Computed values

[r2SCAN meta-GGA] monoclinic Ho1 Mn1 Sn2 (P2₁/m) (remark: 4f moments left out): maximum local moment m_max = 3.62 μB, saturation magnetic polarisation Js = 0.00 T, absolute value of the spin polarization at EF = 0.00 %, E(lowest non-FM order) − E(FM) = -38 meV per magnetic atom
[r2SCAN meta-GGA] Zn4MnS5 (P3m1): maximum local moment m_max = 4.10 μB, saturation magnetic polarisation Js = 0.00 T, E(lowest non-FM order) − E(FM) = -137 meV per magnetic atom
[r2SCAN meta-GGA] cubic C1 Mn3 Mo3 (Fd3̄m): maximum local moment m_max = 3.10 μB, saturation magnetic polarisation Js = 0.37 T, absolute value of the spin polarization at EF = 14 %
[r²SCAN+U] triclinic Na2 Ni3 O5 (P1̄) (remark: the magnetic order is undecided): maximum local moment m_max = 1.48 μB, E(lowest non-FM order) − E(FM) = -1 meV per magnetic atom
[r2SCAN meta-GGA] Ti5P3 (P63/mcm) (remark: the magnetic order is undecided): maximum local moment m_max = 0.23 μB, saturation magnetic polarisation Js = 0.10 T, absolute value of the spin polarization at EF = 22 %, E(lowest non-FM order) − E(FM) = 1 meV per magnetic atom
[r2SCAN meta-GGA] hexagonal Ba1 Fe2 H6 (P6/mmm) (remark: the magnetic order is undecided): maximum local moment m_max = 2.25 μB, saturation magnetic polarisation Js = 0.00 T, absolute value of the spin polarization at EF = 0.00 %, E(lowest non-FM order) − E(FM) = -1 meV per magnetic atom
[r2SCAN meta-GGA] cubic Cd1 O4 V2 (Fd3̄m): maximum local moment m_max = 1.49 μB, saturation magnetic polarisation Js = 0.00 T [experiment: Cd1 O4 V2 (I41/amd): ordered moment = 1.19 μB (powder, for V)]
[r2SCAN meta-GGA] hexagonal Co3 Si1 (P6₃/mmc): maximum local moment m_max = 1.43 μB, saturation magnetic polarisation Js = 1.09 T, absolute value of the spin polarization at EF = 28 %, E(lowest non-FM order) − E(FM) = 15 meV per magnetic atom
[r2SCAN meta-GGA] cubic Cu3 Fe4 La1 O12 (Im3̄): maximum local moment m_max = 3.37 μB, saturation magnetic polarisation Js = 0.82 T, absolute value of the spin polarization at EF = 93 %, E(lowest non-FM order) − E(FM) = 19 meV per magnetic atom [experiment: ordered moment = 4 μB (for Fe, 50 K, neutron powder diffraction)]
[r²SCAN+rVV10] hexagonal TlCu(CO₃)(OH) (P6₃/m) (remark: the magnetic order is undecided): maximum local moment m_max = 0.70 μB, saturation magnetic polarisation Js = 0.11 T, E(lowest non-FM order) − E(FM) = 0.0 meV per magnetic atom
[r2SCAN meta-GGA] RbN2 (Immm): maximum local moment m_max = 0.11 μB, saturation magnetic polarisation Js = 0.00 T, absolute value of the spin polarization at EF = 0.00 %
[r2SCAN meta-GGA] trigonal dicobalt germanide (Co₂Ge) (P3̄m1): maximum local moment m_max = 1.68 μB, saturation magnetic polarisation Js = 0.80 T, absolute value of the spin polarization at EF = 37 %, E(lowest non-FM order) − E(FM) = 51.4 meV per magnetic atom
[r2SCAN meta-GGA] cubic Sb1 Ti6 Tl1 (Pm3̄): maximum local moment m_max = 0.70 μB, saturation magnetic polarisation Js = 0.00 T, absolute value of the spin polarization at EF = 0.00 %, E(lowest non-FM order) − E(FM) = -8 meV per magnetic atom
[r2SCAN meta-GGA] Mn2Co3Al (P-3m1) (remark: the magnetic order is undecided): maximum local moment m_max = 2.91 μB, saturation magnetic polarisation Js = 1.37 T, absolute value of the spin polarization at EF = 86 %, E(lowest non-FM order) − E(FM) = 1 meV per magnetic atom
[HSE06 hybrid DFT] orthorhombic Co2 Mn3 O8 (Pmn2₁): maximum local moment m_max = 2.59 μB, saturation magnetic polarisation Js = 0.27 T, E(lowest non-FM order) − E(FM) = -49 meV per magnetic atom
[r²SCAN+U] triclinic Li9 O16 Si2 V5 (P1̄): maximum local moment m_max = 1.51 μB, saturation magnetic polarisation Js = 0.00 T, E(lowest non-FM order) − E(FM) = -47 meV per magnetic atom